DD-r2SCANH with spin-orbit coupling run on thallium monochloride (Cmmm, orthorhombic) finished: computed E_gap = 3.1 eV; vs observed: TlCl (Pm-3m): band gap 3.2 eV (single crystal, luminescence excitation spectra)
PBEsol run on intermetallic Li2MgCd2Ga (Pmma, orthorhombic) finished: volume per atom = 18 Å3/atom
r²SCAN run on intermetallic CsLiPb2 (R-3m, rhombohedral) finished: density = 6.15 g cm⁻³, energy relative to the most stable decomposition products = 29 meV atom⁻¹, cohesive energy (E_coh) = 2.32 eV per atom, total DOS at the Fermi energy = 0.05 per eV per atom
PBEsol run on UB2O6 (C2/c) finished: volume per atom = 13 Å3/atom; vs observed: volume 12.85 Å³/atom (diffraction)
r2SCAN+rVV10 run on bismuth(I) bromide (P63/mmc, hexagonal) finished: volume per atom = 53 Å3/atom; vs observed: BiBr (C2/m): volume 33.90 Å³/atom (diffraction)
r²SCAN run on lithium indium silicide Li2InSi (F-43m, cubic) finished: maximum phonon frequency ω_max at the Gamma point (no NAC) = 296 1/cm, min. optical phonon freq. = 112 1/cm, rms vibrational wavenumber = 186 1/cm
HSE06 run on tribarium silicate (I4/mcm, tetragonal) finished: computed E_gap = 5.0 eV
HSE06 run on LiSbSe2 (C2/c) finished: formation energy = -0.7 eV per atom